When Y2O2Te (P-3m1) is calculated with r²SCAN, the volume is 19.0 Å³/atom.
When Li9Ni4Sn11 (Cmmm) is calculated with r²SCAN, the magnetic moment is 0.00 μB/atom.
We ran r²SCAN on Ca5V3O12 (Pnma) and found that its density is 3.22 g/cm³, its energy above competing phases is -9 meV/atom, its cohesive energy is 6.02 eV/atom and its states at Fermi level is 0.44 per eV per atom.
We ran diffusion Monte Carlo on cohesion (with LDA's fixed nodes) on Mg4TeSe2S (P-4m2) and found that its cohesive energy by diffusion Monte Carlo is 3.526 eV per atom.
When Fe6Al5Ge (P2/m) is calculated with r2SCAN+DMFT at 600 K with a fixed double counting, paramagnetic, the paramagnet's gap by DMFT is 0.0 eV, the largest instantaneous local moment along one axis by DMFT is 1.97 μB and the lasting local moment by DMFT is 1.23 μB.
We ran r²SCAN on Sc5Te2 (Cmcm) (spin polarization neglected) and found that its density is 4.95 g/cm³, its cohesive energy is 4.27 eV/atom and its states at Fermi level is 0.998 per eV per atom.
We ran r2SCAN+U+rVV10 on Ba2Ag2O5 (Pna21) and found that its bulk modulus is 39 GPa.
We ran r²SCAN on the (10-13) surface of Sr3(BO3)P (P63/mmc) (remark: may be polar) and found that its surface energy is 0.92 J/m2.
When Gd(C6H4O3N)(SO4)·2H2O (P-1) is calculated with HSE, the calculated least direct gap is 4.02 eV.
When wurtzite MgTe (P63mc) is calculated with diffusion Monte Carlo on cohesion (with LDA's fixed nodes), the cohesive energy by diffusion Monte Carlo is 3.09 eV per atom. Experiment gives MgTe (phase not stated) a cohesive energy of 132 kcal/mol (four-coordinate structure).
We ran r²SCAN on Sc5Te3 (P63/mcm) and found that its density is 5.54 g/cm³, its energy above competing phases is 110 meV/atom, its cohesive energy is 4.29 eV/atom and its states at Fermi level is 0.55 per eV per atom.
When the Ac3SiTe2(102) surface (Fddd) is calculated with r2SCAN+rVV10, the surface energy is 0.80 J/m2.
When ScAu2 (I4/mmm) is calculated with the RPA on the bulk modulus (on r2SCAN's orbitals), the bulk modulus by the RPA is 137.4 GPa.
When Ti2Ta3B6 (Amm2) is calculated with r²SCAN, the formation energy is -0.96 eV/atom.
When MgFeCr4O8 (F-43m) is calculated with HSE (remark: the magnetic order is undecided), the magnetic moment is 0.14 μB/atom.
We ran OFR2 on Ni7Pd3 (C2/m) and found that its largest atomic moment is 0.82 μB, its magnetisation is 0.60 T, its size of the spin polarisation at Fermi level is 79 % and its lead of parallel spins over the best other order is 37 meV per magnetic atom.
When RaI2 (Fm-3m) is calculated with r²SCAN, the volume is 51.2 Å³/atom.
When Rb2CdGeTe4 (I-42m) is calculated with r2SCAN+rVV10, the bulk modulus is 21 GPa.
When the (111) surface of Rb2LiSbCl6 (Fm-3m) is calculated with r²SCAN (remark: may be polar), the surface energy is 0.34 J/m2.
When the (11-20) surface of PrFeCo4 (P-6m2) is calculated with r²SCAN, the work function is 3.80 eV.
When Na3Mg2Ga9 (Immm) is calculated with r²SCAN, the formation energy is -0.19 eV/atom.
When Li2Cu5Si4O14 (P-1) is calculated with HSE, the volume is 11.1 Å³/atom. Experiment gives it a volume of 10.82 Å³/atom (diffraction).
We ran r²SCAN on the spinel Ni2GeO4(100) surface (remark: may be polar) and found that its surface energy is 1.51 J/m2.
When V2AlC MAX phase is calculated with MS2, the magnetic moment is 0.00 μB/atom.